Calculated properties

Q: What does LDA give for InGa2PBi2 in I-4m2, No. 119?
A: The stiffness matrix element C33 is 76.17 GPa, the stiffness matrix element C44 is 27.92 GPa, the νH is 0.313, the isotropic aggregate VP is 3.459 km s⁻¹, the transverse wave speed cT in a polycrystalline solid is 1.803 km s⁻¹ and the elastic Debye temperature θD is 196.9 K.

Q: What does PBE give for ordered Mg0.5Zn0.5Te in R3m, No. 160?
A: The stiffness matrix element C33 is 62.63 GPa and the stiffness matrix element C44 is 11.29 GPa.

Task: estimate the PBEsol result for LiGaS2 in R-3m.
Answer: stiffness matrix element C33 96.26 GPa, stiffness matrix element C44 33.53 GPa, νH 0.220, isotropic aggregate VP 5.729 km s⁻¹, transverse wave speed cT in a polycrystalline solid 3.431 km s⁻¹ and elastic Debye temperature θD 447.4 K

Task: estimate the PBEsol result for greenockite (CdS).
Answer: stiffness matrix element C33 96.08 GPa, stiffness matrix element C44 15.21 GPa, νH 0.371, isotropic aggregate VP 4.187 km s⁻¹, transverse wave speed cT in a polycrystalline solid 1.898 km s⁻¹ and elastic Debye temperature θD 219.0 K
In the lab, CdS (P63mc) shows a C33 of 94.8 GPa (wurtzite), a C44 of 14.3 GPa (hexagonal, single crystal), a Poisson's ratio of 0.364 (isotropic average of measured elastic constants), a longitudinal speed of sound of 4.5 km/s (single crystal, 300 K, piezoelectrically active mode), a transverse speed of sound of 1.79 km/s and a Debye temperature of 215 K (hexagonal).